First-principles data

PBE gives tetragonal MgGeO2 [No. 129] a theoretical minimum vertical band gap of 1.008 eV.

HSE03 predicts that GeSe2 [P6222] has a theoretical minimum vertical band gap of 0.699 eV. Experimentally, GeSe2 (P21/c) has a band gap of 2.5 eV (crystalline).

PET-OMat-S (machine-learned potential) predicts that orthorhombic LiH2OBr [No. 63] has a mean atomic volume of 13 A^3/atom. Experiment gives LiH2OBr (Cmcm) a volume of 12.80 Å³/atom (diffraction).

PBE predicts that cubic ZrCoP [No. 216] has a theoretical minimum vertical band gap of 2.005 eV.

PW91 predicts that trigonal HfV5CN5 [No. 156] ((0001) biaxial strain, ε = -3.6%) has a density of states within about 0.4 eV of the Fermi energy of 0.534 states/eV per atom.

PBEsol predicts that alpha-zirconium monosilicide [No. 62] has a crystallographic density D_x of 5.729 g/cm3, a mean NN distance of 2.589 Å, a cell length a of 6.944 Å, a unit-cell edge length b of 3.774 Å, a cell length c of 5.278 Å and a mean bond length between the Zr site and its 7 nearest neighbours of 2.768 Å. When it is measured, the density is 5.69 g/cm³ (B27, calculated from X-ray cell) and a = 6.968, b = 3.778, c = 5.291 Å (diffraction, on the paper's own axes).

PBE+D3(BJ) gives monoclinic TiPtTe4 [No. 10] a ΔH_f of -0.4 eV per atom.

PBE gives rock salt rubidium bromide [No. 225] a mean atomic volume of 43 A^3/atom. Experiment gives it a volume of 40.65 Å³/atom (diffraction).

SevenNet-0 (machine-learned potential) predicts that trigonal Ru6CN2 [No. 149] (remark: doubtful: it relaxed to a cell whose proportions differ from the given one's by over 8%) has a lowest optical phonon frequency at Γ (imaginary shown as negative) of -162.0 1/cm.

r2SCAN gives NbZrC2 [P4/nmm] (remark: doubtful) a density of states within about 0.2 eV of the Fermi energy of 0.313 states/eV per atom.

PBEsol predicts that cubic perovskite strontium hafnate has a bulk elastic modulus of 177 GPa.

PBEsol gives tetragonal AlGaN2 [No. 123] an ε(0) of 30.

LDA gives Mg3Cd4HgSe8 [Pm] (-1% biaxial strain in the (010) plane) a mean atomic volume of 26 A^3/atom.

PET-MAD-S 1.6 (machine-learned potential) predicts that Sc2In3AlN6 [Amm2] (-1.5% uniaxial strain along [010]) has a mean atomic volume of 11 A^3/atom.

PBEsol predicts that trigonal MgCdZn2S4 [No. 156] (+1.5% (0001) biaxial strain, out-of-plane dimension fixed) has a theoretical energy band gap of 1.6 eV.

LDA predicts that rhombohedral In2Al2SbAs3 [No. 160] has a crystallographic density D_x of 4.966 g/cm3, a mean NN distance of 2.526 Å, a cell length a of 4.201 Å, a cell length c of 41.37 Å and a mean bond length between the Sb site and its 4 nearest neighbours of 2.716 Å.